Computed values

GaAlP2 (R3m), +1.5% biaxial strain in the (0001) plane
functional: PBEsol
remark: without LO-TO splitting
highest zone-center phonon frequency: 426 cm⁻¹

ZnAgAu₂ (P4/mmm, no. 123)
functional: PBEsol
remark: without LO-TO splitting
highest zone-center phonon frequency: 179 cm⁻¹

SrCa₂Cl₆ (P6̄2m, no. 189), on the lattice of Ca2SrBr6
functional: r2SCAN
remark: without LO-TO splitting
highest zone-center phonon frequency: 188 cm⁻¹

VTi (Pm3̄m, no. 221)
functional: r2SCAN
remark: not the ground state; doubtful; without LO-TO splitting
highest zone-center phonon frequency: 238 cm⁻¹

2H delafossite AlCuO₂, -1% biaxial strain in the (11-20) plane
functional: PBEsol
remark: without LO-TO splitting
highest zone-center phonon frequency: 851 cm⁻¹
experiment: unstrained AlCuO2 (delafossite, R-3m): highest zone-centre phonon = 767 cm⁻¹ (powder, Raman spectroscopy)

Cu₃Hf (Pm3̄m, no. 221)
functional: SevenNet-0 (machine-learned potential)
remark: without LO-TO splitting
highest zone-center phonon frequency: 166 cm⁻¹

Ga₂ZnMgSr (I4̄m2, no. 119), at 4 GPa
functional: HSE06
remark: without LO-TO splitting
highest zone-center phonon frequency: 266 cm⁻¹

CuBTeSe (Cc, no. 9)
functional: PBEsol
remark: without LO-TO splitting
highest zone-center phonon frequency: 557 cm⁻¹